According to r2SCAN+U, CsFe(SO4)2 [P-3] has a field gradient Vzz (Cs) of 5.02 ×10²¹ V/m², a field gradient's asymmetry (Cs) of 0.00, a quadrupole coupling size (Cs) of 0.417 MHz, a highest NQR line (Cs) of 0.089 MHz, a field gradient Vzz (Fe) of 0.068 ×10²¹ V/m² and a field gradient's asymmetry (Fe) of 0.74.

According to r2SCAN meta-GGA, titanium ruthenium sulfide (Ti2RuS4) [C2/m, no. 12] has a quadrupole coupling size (Ru) of 48.0 MHz and a highest NQR line (Ru) of 14.0 MHz.

At the r2SCAN meta-GGA level, ZrCuIn2 intermetallic [P4/mmm, no. 123] shows a states at the Fermi level of 0.34 per eV per atom.

At the r2SCAN+U level, La3Cr2CmV2O12 [Pmm2, no. 25] shows a distance to the next valence band of its spin of 0.07 eV.

At the r2SCAN meta-GGA level, MgZr2Ir2 [P4/mbm] shows an absorption of a small sphere in water (400 to 700 nm) of 13 μm²/μm³ and an absorption of a small sphere in water (700 to 1350 nm) of 7.1 μm²/μm³.

At the r2SCAN+U level, KFe3(HPO4)2(H2PO4)F2 [C2/c] shows a volume of 11.2 Å³/atom. Experimentally, it has a volume of 11.20 Å³/atom (293 K, diffraction).

According to r2SCAN with spin–orbit coupling, ordered Ba0.5Sr0.5As [P-62m, no. 189] has a r2SCAN gap with the coupling of 0.26 eV.

At the r2SCAN meta-GGA level, Ca4RhGa intermetallic [C2/c, no. 15] shows a colour CIELAB (L*) of 80, a colour CIELAB (a*) of -2, a colour CIELAB (b*) of 8 and a colour CIELAB (C*) of 8.

At the r2SCAN+rVV10 level, 2,3-dihydroxybutanedioic acid [P21, no. 4] shows a mean electron effective mass of 16.00 m_e.

At the r2SCAN meta-GGA level, lanthanum zinc germanide (La3Zn3Ge2) [Cmcm, no. 63] shows an interband ε2 (0.5 eV) of 42, an interband ε2 (0.75 eV) of 25, an interband ε2 (1 eV) of 21, an interband ε2 (1.25 eV) of 23, an interband ε2 (1.5 eV) of 20 and an interband ε2 (2 eV) of 18.

According to r2SCAN meta-GGA, ordered VW0.25Mo0.75 [Pmmm, no. 47] has a states at the Fermi level per eV per atom of its element (V 3d) of 0.60, a states at the Fermi level per eV per atom of its element (W 5d) of 0.47 and a states at the Fermi level per eV per atom of its element (Mo 4d) of 0.45.

According to r2SCAN meta-GGA, W4Ir5Zn intermetallic [P4/mmm, no. 123] has a volume of 14.7 Å³/atom.

At the r2SCAN meta-GGA level, Ba3ZnAl4 intermetallic [Pmmn, no. 59] shows an absorption of a small sphere in water (400 to 700 nm) of 17 μm²/μm³ and an absorption of a small sphere in water (700 to 1350 nm) of 4.8 μm²/μm³.

At the r2SCAN meta-GGA level, lithium copper oxide (Li7Cu6O12) [P-1, no. 2] shows a nearest neighbours (Cu–O) of 1.80 Å and a nearest neighbours (Li–O) of 1.88 Å.

According to r2SCAN shifted to the HSE06 gap, magnesium hexafluorostannate [P312, no. 149] has an onset of direct absorption at 1 per μm of 7.76 eV, a calculated onset above band gap of 0.16 eV, an onset of direct absorption at 10 per μm of 8.12 eV, a direct absorption at 589 nm of 0.00 per μm and an efficiency of an ideal solar cell 0.5 μm thick by direct absorption of 0.0 %.

At the r2SCAN shifted to the HSE06 gap level, TlAgTeF6 [P3, no. 143] shows an onset of direct absorption at 1 per μm of 5.01 eV, a calculated onset above band gap of 0.32 eV, an onset of direct absorption at 10 per μm of 5.56 eV, a direct absorption at 589 nm of 0.00 per μm and an efficiency of an ideal solar cell 0.5 μm thick by direct absorption of 0.0 %.